Calculated properties

nickel monosilicide (space group I4$_{1}$/amd, tetragonal) by GGA-PBEsol => volume per atom 11.0 A^3/atom [observed: NiSi (Pnma): volume = 12.09 Å³/atom (diffraction)]
SrIn$_{4}$Bi$_{2}$ (space group C2/m, monoclinic) by N12 => volume per atom 28.5 A^3/atom
NaLi$_{2}$AcP$_{2}$ (space group P$\bar{3}$m1, trigonal) by r²SCAN => volume per atom 20.3 A^3/atom
CdZn$_{3}$SeTe$_{3}$ (space group R3m, rhombohedral), at a pressure of 2 GPa by WC => volume per atom 27.6 A^3/atom
La$_{4}$Rh$_{4}$AgAu (space group C2/m, monoclinic) by PET-OMat-S (machine-learned potential) => volume per atom 23.8 A^3/atom
In$_{3}$Al$_{2}$P$_{3}$As$_{2}$ (space group R3m, rhombohedral), at a pressure of 3 GPa by r²SCAN => volume per atom 23.7 A^3/atom
B$_{2}$NAs (space group P$\bar{4}$m2, tetragonal), +0.8% uniaxial deformation along [001] by GGA-PBEsol => volume per atom 9.5 A^3/atom
In2AlPAs2 (space group Cm) by r2SCAN+D3(BJ) => volume per atom 25.3 A^3/atom